Simulation summary

## AuBr in Fm-3m, #225
LDA results
density of states within about 0.2 eV of the Fermi energy: 0.474 states/eV per atom
average band velocity magnitude at E_F: 5.463 10⁵ m/s
Voigt–Reuss–Hill shear modulus: 3.81 GPa
Hill Young's modulus E_H: 11.26 GPa
C11: 84.76 GPa
C12: 76.73 GPa

## ordered SnZr0.5Ti0.5O3 in P4/mmm, #123
PW91 results
remark: doubtful: it includes the strain energy of another functional's geometry
ΔH_f: -2.28 eV atom⁻¹

## B2 AuZn in Pm-3m, #221
PBEsol results
atomic volume: 15.3 Å^3/atom
experiment: volume 15.48 Å³/atom (diffraction)

## LiFeAs in P4/nmm, #129, ferromagnetic (110) planes stacked antiferromagnetically
PBE results
density ρ: 5.167 g/cm^3
mean distance to the closest neighbouring atom: 2.482 angstrom

## GeHf3O8 in C2, +2.25% shear strain between [001] and [010]
WC results
effective mass of electrons: 0.80 m0

## CsLa2CAs in P4mm
PBEsol results
density ρ: 4.481 g/cm^3
mean distance to the closest neighbouring atom: 2.833 angstrom
lattice constant a: 5.038 angstrom
lattice parameter c: 7.267 angstrom
avg. NN distance at the La site (2 neighbors): 2.554 angstrom

## AsSc3SeTe5, isolated sheet
r2SCAN results
ionisation energy: 5.35 eV

## ordered Sn0.5Ge0.5Se0.5Te0.5, isolated sheet, -0.8% in-plane uniaxial strain perpendicular to the shortest lattice vector
HSE06@PBE results
remark: doubtful: the step to a band edge, which was taken from another method's bands, may not hold here
ionisation energy: 3.92 eV

## ordered Na0.5Li0.5CuSe in P4mm, #99, uniaxially strained by +3% along [001], zero transverse strain
MACE-MPA-0 (machine-learned potential) results
softest optical mode frequency at q = 0 (negative if unstable): 63.85 1/cm

## GeSb2Se4 in I-4m2
r2SCAN results
density ρ: 5.752 g/cm^3
mean distance to the closest neighbouring atom: 2.817 angstrom
lattice constant a: 5.694 angstrom
lattice parameter c: 11.26 angstrom
mean first-shell distance ⟨R⟩ for the Se site: 2.839 angstrom

## InAl3P2As2 in R3m
PBEsol results
lattice constant a: 4.015 angstrom
lattice parameter c: 78.61 angstrom
density ρ: 3.699 g/cm^3
mean distance to the closest neighbouring atom: 2.416 angstrom
minimum first-shell distance around As: 2.457 angstrom
longest As–X distance (X = first-shell neighbor): 2.626 angstrom

## orthorhombic ZnGeN2 in Pna21, -1% biaxial strain in the (100) plane
PET-OMat-S (machine-learned potential) results
atomic volume: 11.6 Å^3/atom
experiment: unstrained ZnGeN2 (Pna21): volume 11.40 Å³/atom (diffraction)

## MoPbS4 in Cmmm, #65
PBEsol+SOC results
density of states within about 0.2 eV of the Fermi energy: 0.520 states/eV per atom

## SnSi4 in Cm, +1% biaxial strain in the (010) plane
PBE results
atomic volume: 23.4 Å^3/atom

## In2NP in P3m1, #156, +3% shear, axes [1-100] and [0001]
PBE results
remark: without LO-TO splitting
highest-frequency Γ mode without LO–TO splitting: 467 1/cm

## YZrTe2 in R-3m, #166, under 6 GPa
PBE results
atomic volume: 25.4 Å^3/atom

## YSc2InN4 in P2/m, #10, biaxially strained by +0.75% in the (001) plane
MACE-MPA-0 (machine-learned potential) results
atomic volume: 12.8 Å^3/atom

## HfTaGe2 in P4/mmm
rev-vdW-DF2 results
C13: 36.95 GPa
C33: 327.1 GPa
C44: 31.24 GPa
Poisson's ratio (Hill): 0.302
aggregate compressional wave velocity V_P: 4.400 km/s
transverse sound velocity v_t of the polycrystalline aggregate: 2.345 km/s

## ordered Si0.5Ge0.5 in P-6m2, #187, [11-20] axis strained uniaxially by +1%
PBEsol results
ΔE vs. the undeformed cell: 0.943 meV per atom
σ (uniaxial, tension positive): 1.490 GPa

## GeHf2N4 in P21/m, #11
PBEsol results
remark: doubtful: it includes the strain energy of another functional's geometry
ΔH_f: -1.01 eV atom⁻¹

## Hf2ZrNbN4 in Cmmm, #65, [001] axis strained uniaxially by -4.5%
PBEsol results
density of states within about 0.2 eV of the Fermi energy: 0.337 states/eV per atom
ΔE vs. the undeformed cell: 28.01 meV per atom
σ (uniaxial, tension positive): -17.99 GPa

## Ba2SnTiO6 in Fm-3m
PBEsol results
total-energy difference E − E_P4mm: -2.84 meV per atom

## GaAlInN3 in P3m1, #156
PET-MAD-S 1.6 (machine-learned potential) results
softest optical mode frequency at q = 0 (negative if unstable): 124.7 1/cm

## HfGeO4 in P-4m2, #115, under 4 GPa
r2SCAN results
effective mass of electrons: 0.28 m0